DFT results

Q: What does HSE give for Ca3MgO4 (#65)?
A: The computed bandgap is 5.59 eV.

Q: What does DFT-LDA give for Al3As5BGa (#160)?
A: The computed bandgap is 0.28 eV.

Q: What does HSE give for IrNiSr (#74)?
A: The computed bandgap is 0.00 eV.

Q: What does HISS give for Bi2Cd2GeP2Si (#5)?
A: The computed bandgap is 0.47 eV.

Task: estimate the HSE result for Al3Bi3Cd2Te3Zn (#8).
Answer: computed bandgap 0.71 eV

Q: What does HSE give for CoSi2 (I4/mcm) (at 4.5 GPa)?
A: The computed bandgap is 0.00 eV.

Task: estimate the optPBE-vdW result for CdSSeZn (#25) (biaxially strained by +2.4% in the (001) plane).
Answer: computed bandgap 0.83 eV
In the lab, Cd0.5Zn0.5S0.5Se0.5 (wurtzite, P63mc) shows a band gap of 2.43 eV (film, 300 K, optical transmission).

Q: What does HSE give for BrCl3CsCu2Rb (#8)?
A: The computed bandgap is 3.25 eV.

Task: estimate the HSE result for Li4SSe3 (#156).
Answer: computed bandgap 1.26 eV

Q: What does HSE give for MgO3V (#63) (ε_[001] = -2%, uniaxial)?
A: The computed bandgap is 4.11 eV.

Q: What does GW (G0W0@HSE06) give for Al2AsGaP2 (#156) (2 GPa)?
A: The computed bandgap is 2.22 eV.

Task: estimate the HISS result for trilithium vanadate (Li3VO4) (#12).
Answer: computed bandgap 3.07 eV
Experiment gives Li3VO4 (Pmn21) an optical gap of 3.87 eV (single crystal, UV-visible transmission edge).